| formula | symmetry | system | lab value | functional | remark | result |
|---|---|---|---|---|---|---|
| Mn₃As | P6₃22 | - | - | HSE12s | not the ground state | net magnetic moment μ 3.06 μB/atom |
| W₂Nb₅ | I4/mmm | - | - | PET-OMat-S (machine-learned potential) | without LO-TO splitting | highest optical phonon frequency at Γ 232 cm-1 |
| Cu₅Ni | Cmmm | under an applied pressure of 10 GPa | - | vdW-DF2 | - | DOS within ~0.2 eV of E_F 0.365 states/eV per atom |
| TiWS₂Se₂ | P3m1 | - | - | mBEEF | doubtful: it includes the strain energy of another functional's geometry | formation enthalpy -0.85 eV per atom |
| YBr₃ (yttrium bromide) | Pmmn | - | - | DD-r²SCANH | - | theoretical bandgap 5.86 eV |
| Ag₂Cs₄PAs | Amm2 | -1.6% biaxial strain parallel to (100) | - | PET-MAD-S 1.6 (machine-learned potential) | - | E_strain 1.892 meV per atom; mean in-plane stress σ_∥ (positive = tensile) -0.544 GPa |
| CdMg₇O₈ | R3̄m | - | - | MACE-MPA-0 (machine-learned potential) | - | atomic volume 10.1 Å³/atom |
| Zn₂CuP₂O₈ | P1̄ | - | - | GAM | doubtful: it includes the strain energy of another functional's geometry | formation enthalpy -1.65 eV per atom |
| W₃NbSe₇Te | P3m1 | -1.5% uniaxial deformation along [11̄00] | - | HSE06+D3(BJ) | - | DOS within ~0.4 eV of E_F 0.223 states/eV per atom; E_strain 1.218 meV per atom; σ_uniaxial (tensile > 0) -1.615 GPa |
| Al₃Sb₂As | Cmcm | +1.2% uniaxial deformation along [001] | - | PET-MAD-S 1.6 (machine-learned potential) | - | E_strain 0.633 meV per atom; σ_uniaxial (tensile > 0) 0.817 GPa |
| SiO₂ (silica) | P2₁/c | - | SiO2 (phase not stated): band gap 9.0 eV (indirect) | HSE | - | theoretical bandgap 7.44 eV |
| Sn2CdO2I2 | C2/m | - | - | rVV10 | - | atomic volume 25.7 Å³/atom |
| VCoNiSi3 | R3m | - | - | mBJ | doubtful: the gap is so narrow that the bands may be crossed or inverted | theoretical min. direct gap 0.915 eV |
| Ag₅Te₂Cl | C2/m | in the Ag₅Se₂Cl lattice | - | HSE | - | theoretical bandgap 1.38 eV |
| Bi₂WO₆ (bismuth tungstate) | C2/m | - | - | r²SCAN | - | d_min(Bi–first shell) 2.294 Å; longest Bi–neighbour distance in the first coordination sphere 2.719 Å |
| WMoTi₄Se₂Te₁₀ | Cm | -1% uniaxial deformation along [010] | - | r²SCAN+rVV10 | - | theoretical bandgap 0.00 eV |
| Al₂AgCo | Fm3̄m | under an applied pressure of 2.5 GPa | - | GGA-PBEsol | - | atomic volume 13.3 Å³/atom |
| TaSrO₃ | I4/mcm | - | - | SevenNet-0 (machine-learned potential) | - | atomic volume 13.5 Å³/atom |
| CuAl8 | I4/mmm | - | - | HSE | - | formation enthalpy -0.02 eV per atom |
| GaY₂CaO | P4/mmm | - | - | GGA-PBEsol | - | C33 148.5 GPa; C44 54.09 GPa; Poisson's ratio (Voigt–Reuss–Hill average) 0.212; longitudinal sound velocity v_l (polycrystalline) 5.634 km/s; v_t (polycrystal) 3.406 km/s; elastic Debye temperature θ_D 411.7 K |
| LiH₃O₂ | C2/m | +0.75% biaxial strain parallel to (001) | - | r²SCAN+D3(BJ) | - | effective mass of electrons 0.55 m0 |
| InGa3B4Se8 | P3m1 | - | - | HSE06+D3 | - | theoretical min. direct gap 0.994 eV |
| BiO2 | Fm-3m | - | - | AM05 | doubtful: it includes the strain energy of another functional's geometry | energy difference ΔE vs. the rutile-type polymorph 69.21 meV per atom |
| IrPd₃Ge₄ | C2/m | in the Co₃IrGe₄ lattice | - | HSE | - | DOS within ~0.2 eV of E_F 0.249 states/eV per atom |
| HfZrPt12In2 | I4/mmm | +1.5% biaxial strain in the (110) plane | - | HSE | - | DOS within ~0.4 eV of E_F 0.398 states/eV per atom; E_strain 5.388 meV per atom; mean in-plane stress σ_∥ (positive = tensile) 3.244 GPa |
| Ca2CuFeO3Se | P4/nmm | - | Ca2CuFeO3Se (P-42m): ordered moment 4.02 μB (for Fe, 8 K, neutron powder diffraction) | r²SCAN | - | DOS within ~0.4 eV of E_F 0.186 states/eV per atom; spin polarisation near the Fermi level -66.76 %; maximum atom-resolved spin moment 3.880 μ_B |
| Ba2TaTiO6 | P4/mmm | - | - | HSE | - | C33 315.0 GPa; C44 107.3 GPa; Poisson's ratio (Voigt–Reuss–Hill average) 0.248; longitudinal sound velocity v_l (polycrystalline) 6.635 km/s; v_t (polycrystal) 3.841 km/s; elastic Debye temperature θ_D 537.6 K |
| FeCuBi2O6 | R3 | - | - | HSE | not the ground state; doubtful | net magnetic moment μ 0.30 μB/atom |
| Ni₇LuCa₂P₃ | I4̄m2 | - | - | HSE | - | theoretical bandgap 0.00 eV |
| C2H2N6O4 | P21/c | at 4 GPa | - | rVV10 | doubtful | effective mass of electrons 4.89 m0 |
| CdSr2RhO5 | Immm | -2.25% biaxial strain in the (001) plane | - | PBEsol+DMFT | - | maximum dynamically screened moment of a d shell in the paramagnetic state 0.225 μ_B; largest instantaneous d-shell moment m_inst 1.343 μ_B; mass enhancement factor 1.268 |
| MoSi3C4 | Amm2 | at 6 GPa | - | PBEsol+DMFT | - | maximum dynamically screened moment of a d shell in the paramagnetic state 0.313 μ_B; largest instantaneous d-shell moment m_inst 1.780 μ_B; mass enhancement factor 1.217 |